YSc4InN6 (C2)
functional: DFT (PBE)
formation energy from the elements: -1.45 eV per atom

BaCaHf2O6 (Pm, No. 6), uniaxial [010] strain of +0.75%
functional: HSE06@PBE
theoretical minimum vertical band gap: 5.645 eV

Pb3Ti2SnO9 (Cm, No. 8)
functional: DFT (PBEsol)
directionally averaged hole effective mass (harmonic mean): 0.608 m₀

GaAl2N3 (P3m1, No. 156), biaxial ε_∥ = +1.5%, (10-10) plane
functional: DFT (PBE)
theoretical band gap: 2.51 eV
experiment: GaAl2N3 (alloy, P63mc): band gap = 4.87 eV (film, optical transmittance and reflectance)

GaAlAsSb (Pmm2), on the lattice of GaAlPSb
functional: DFT (PBEsol)
average nearest-neighbor distance ⟨d_NN⟩: 2.476 Å
average As-site bond length (4 nearest neighbors): 2.447 Å

Hg5S4Se (I-4m2, No. 119)
functional: LAK
formation energy from the elements: -0.07 eV per atom

SnGeSi2O8 (Imm2, No. 44), biaxial ε_∥ = +1%, (001) plane
functional: DFT (PBEsol)
directionally averaged hole effective mass (harmonic mean): 1.357 m₀
strain energy per atom: 1.876 meV per atom
avg. in-plane stress (+ = tension): 3.584 GPa

FeNbTe3 (P2_1/m, No. 11), magnetic ordering: ferromagnetic
functional: r2SCAN+rVV10
total magnetic moment per atom: 0.41 μ_B/atom

Na2MgSiO4 (C222_1, No. 20)
functional: r2SCAN meta-GGA
volume per atom: 12.7 Å3/atom
experiment: Na2MgSiO4 (Pc): volume = 12.65 Å³/atom (diffraction)

CuIn2 (Fm-3m)
functional: DFT (PBEsol)
near-Fermi-level density of states (DOS, window half-width ≈ 0.2 eV): 0.338 states/eV per atom
average electron speed at the Fermi level: 12.71 10⁵ m/s

NiSnBi2O8 (C2/m, No. 12)
functional: DFT-LDA
remark: doubtful: it includes the strain energy of another functional's geometry
formation energy from the elements: -1.18 eV per atom

Cd3BN3 (P4/mmm, No. 123), +2% strain along [100], no Poisson relaxation
functional: WC
near-Fermi-level density of states (DOS, window half-width ≈ 0.2 eV): 0.086 states/eV per atom
strain energy per atom: 3.287 meV per atom
axial stress under uniaxial loading (tensile positive): 3.953 GPa